Experimentally, Li2ZrF6 (P-31m) has a = 4.98, c = 4.66 Å.
Task: estimate the vdW-DF2 result for Li2ZrF6 (space group P-31m).
Answer: lattice constant a 5.048 Å and lattice constant c 4.726 Å

In the lab, K3Ta2AsSe11 (Cc) shows a volume of 27.78 Å³/atom (diffraction).
Q: What does B3LYP give for K3Ta2AsSe11 (space group Cc, No. 9) (remark: it relaxed far from the starting structure)?
A: The volume is 32 Å³/atom.